Within DFT (r2SCAN), the molybdenum phosphide MoP₂ (Cmc2₁, No. 36) (remark: without LO-TO splitting) is found to have a highest Γ-point phonon frequency of 536 cm⁻¹.
In experiments on CdTe (F-43m), the highest zone-centre phonon is 141 cm⁻¹ (Raman scattering). Within DFT (PBEsol), the cadmium telluride CdTe (R3m, No. 160) (remark: without LO-TO splitting) is found to have a highest Γ-point phonon frequency of 160 cm⁻¹.
Experimentally, unstrained BaO2 (I4/mmm) has a highest zone-centre phonon of 843 cm⁻¹ (powder, Raman). Within DFT (r2SCAN), CaC2-type BaO₂ (+1.5% uniaxial strain along [110]) (remark: without LO-TO splitting) is found to have a highest Γ-point phonon frequency of 912 cm⁻¹.
Measurements on unstrained SrTiO3 (cubic perovskite, Pm-3m) find a highest zone-centre phonon of 546 cm⁻¹ (earlier experimental reports). Within PET-MAD-S 1.6 (machine-learned potential), tetragonal SrTiO₃ (+1.2% shear strain between [110] and [001]) (remark: without LO-TO splitting) is found to have a highest Γ-point phonon frequency of 813 cm⁻¹.
Within PET-OMat-S (machine-learned potential), Al₂CO (P4̄m2, No. 115) (remark: without LO-TO splitting) is found to have a highest Γ-point phonon frequency of 786 cm⁻¹.
the aluminum tantalum oxide AlTaO₄ (F4̄3m, No. 216) was studied in hybrid DFT (HSE06) (remark: without LO-TO splitting), where its highest Γ-point phonon frequency equals 1078 cm⁻¹.
Within hybrid DFT (HSE06), the Nb-Cr-Mn compound Nb₂CrMn (Fm3̄m, No. 225) (+2% uniaxial strain along [001]) (remark: without LO-TO splitting) is found to have a highest Γ-point phonon frequency of 280 cm⁻¹.
In4GaP3As2 (R3m) (-1.5% uniaxial strain along [11-20]) was studied in DFT (PBEsol) (remark: without LO-TO splitting), where its highest Γ-point phonon frequency equals 328 cm⁻¹.
Within PET-OMat-S (machine-learned potential), ferroelectric LiTaO₃ (R3c, No. 161) (+3% uniaxial strain along [0001], other dimensions held) (remark: without LO-TO splitting) is found to have a highest Γ-point phonon frequency of 868 cm⁻¹.
Au₂HgGeTe₄ (I4̄2m, No. 121) was studied in SevenNet-0 (machine-learned potential) (remark: without LO-TO splitting), where its highest Γ-point phonon frequency equals 167 cm⁻¹.
the yttrium gallium nitride YGa₃N₄ (I4̄2m, No. 121) was studied in DFT (r2SCAN) (remark: without LO-TO splitting), where its highest Γ-point phonon frequency equals 645 cm⁻¹.
Cd₃Mg₂SeTe₄ (I4̄m2, No. 119) was studied in DFT (r2SCAN) (remark: without LO-TO splitting), where its highest Γ-point phonon frequency equals 273 cm⁻¹.
Within SevenNet-l3i5 (machine-learned potential), KZn₂BO₃Cl₂ (R32, No. 155) (remark: without LO-TO splitting) is found to have a highest Γ-point phonon frequency of 1210 cm⁻¹.
Within DFT (PBEsol), B₇P₂As₃Sb₂ (R3m, No. 160) (+1.2% biaxial strain in the (11-20) plane) (remark: without LO-TO splitting) is found to have a highest Γ-point phonon frequency of 756 cm⁻¹.
Within HSE12s, the La-Au-Ga compound LaAuGa₂ (R3̄m, No. 166) (remark: without LO-TO splitting) is found to have a highest Γ-point phonon frequency of 179 cm⁻¹.
C₃Si₇ (Imm2, No. 44) was studied in PET-MAD-S 1.6 (machine-learned potential) (remark: without LO-TO splitting), where its highest Γ-point phonon frequency equals 880 cm⁻¹.
Ga₇Sb₅As₂ (R3m, No. 160) was studied in PET-MAD-S 1.6 (machine-learned potential) (remark: without LO-TO splitting), where its highest Γ-point phonon frequency equals 261 cm⁻¹.
the strontium nickel copper antimonide Sr₂NiCuSb₂ (P6̄m2, No. 187) was studied in DFT (r2SCAN) (remark: without LO-TO splitting), where its highest Γ-point phonon frequency equals 208 cm⁻¹.
NaLiCdTiO4 (I-4) (+3% biaxial strain in the (001) plane, other dimensions held) was studied in DFT (PBEsol) (remark: without LO-TO splitting), where its highest Γ-point phonon frequency equals 705 cm⁻¹.
Within DFT (PBEsol), La2AlTe (P4/mmm) (remark: without LO-TO splitting) is found to have a highest Γ-point phonon frequency of 199 cm⁻¹.
In experiments on unstrained MgTiO3 (R-3), the highest zone-centre phonon is 714 cm⁻¹ (powder, 293 K, Raman spectroscopy). Within DFT (r2SCAN), LiNbO3-type MgTiO₃ (R3c, No. 161) (+2% uniaxial strain along [11-20]) (remark: without LO-TO splitting) is found to have a highest Γ-point phonon frequency of 790 cm⁻¹.
the Sr-Ni-Au-Cd compound SrNiAuCd (R3m, No. 160) was studied in SevenNet-l3i5 (machine-learned potential) (remark: without LO-TO splitting), where its highest Γ-point phonon frequency equals 165 cm⁻¹.
the cesium gold copper selenide Cs₂AuCuSe₂ (C2/m, No. 12) was studied in DFT (PBEsol) (remark: without LO-TO splitting), where its highest Γ-point phonon frequency equals 314 cm⁻¹.
Within SevenNet-l3i5 (machine-learned potential), HgSnSTe (C2/m, No. 12) (on the lattice of PbSnSTe) (remark: without LO-TO splitting) is found to have a highest Γ-point phonon frequency of 143 cm⁻¹.